| Formula | Symmetry | Theory | K$_0$ [GPa] | measured |
|---|---|---|---|---|
| La$_2$Zr$_2$O$_7$ pyrochlore | - | HSE06+D3 | 180 | bulk modulus 168 GPa (powder, synchrotron XRD in a diamond anvil cell) |
| antifluorite Na2S | Fm-3m | OFR2 | 34 | bulk modulus 49.4 GPa (antifluorite, isothermal, literature value used as model input) |
| rutile-type NiF$_2$ | - | vdW-DF-cx | 119 | bulk modulus 119.75 GPa (298 K, isothermal) |
| fluorite-type AuGa$_2$ | - | BEEF-vdW | 52 | - |
| calcite-type MgCO$_3$ | - | r²SCAN, Reuss's bound at 300 K | 106 | bulk modulus 102.8 GPa (magnesite, 298 K) |
| siderite (FeCO3) | R-3c | PET-OMat, Reuss's bound at 300 K, on a structure that the potential relaxed and DFT didn't | 100 | bulk modulus 120 GPa (siderite, 298 K) |
| rocksalt TiC | - | PBE+D3 | 266 | bulk modulus 242 GPa (cubic, polycrystal, 293 K) |
| rock-salt CaO | Fm-3m | revPBE+D3 | 110 | bulk modulus 110 GPa (NaCl type) |
| inverse spinel NiFe$_2$O$_4$ | Imma | PBEsol, Reuss's bound at 300 K, on the crystal relaxed again in that | 184 | NiFe2O4 (Fd-3m): bulk modulus 187.7 GPa (polycrystal, 298 K, adiabatic) |
| rhombohedral B$_4$C | R$\bar{3}$m | r²SCANh | 238 | bulk modulus 254 GPa (rhombohedral, 298 K) |
| CaZn$_2$ | Imma | PBEsol, Reuss's bound at 300 K, on the crystal relaxed again in that | 47 | - |
| Ca(OH)$_2$ | P$\bar{3}$m1 | revTPSS | 29 | bulk modulus 39.6 GPa (trigonal portlandite (brucite group), single crystal, Brillouin spectroscopy) |
| zinc-blende CdS | F-43m | LDA | 68 | CdS (wurtzite, P63mc): bulk modulus 62.6 GPa |
| FeSiO3 | Pbca | r²SCAN+D4 | 96 | bulk modulus 101 GPa (ferrosilite (orthorhombic pyroxene), single crystal, 298 K, adiabatic) |
| AlB2-type VB2 | P6/mmm | r²SCAN+D4 | 303 | bulk modulus 286 GPa |
| matlockite-type PbBrF | - | revTPSS, Reuss's bound, as under hydrostatic pressure | 41 | - |
| NaBrO3 | P2_13 | SCAN | 36 | bulk modulus 29.71 GPa (cubic, single crystal, 300 K, Hill average of single-crystal constants, adiabatic, ultrasonic pulse) |
| C15 CaAl2 | Fd-3m | LDA | 63 | bulk modulus 47 GPa |
| cubic Sc$_2$O$_3$ | Ia$\bar{3}$ | r2SCAN | 182 | bulk modulus 154 GPa |
| EuO | Fm$\bar{3}$m | rVV10 | 106 | bulk modulus 92 GPa (single crystal, 78 K, adiabatic) |
| calcite-type MnCO3 | - | revTPSS, Reuss's bound, as under hydrostatic pressure | 96 | bulk modulus 114 GPa (rhodochrosite) |
| cubic BaZrO$_3$ | Pm$\bar{3}$m | HSE06+D3 | 174 | - |
| Cr3Si-type V$_3$Ge | - | vdW-DF3-opt2 | 194 | bulk modulus 168 GPa |
| AlB2-type CrB$_2$ | P6/mmm | HSE06 | 240 | bulk modulus 230 GPa (powder, high-pressure X-ray diffraction) |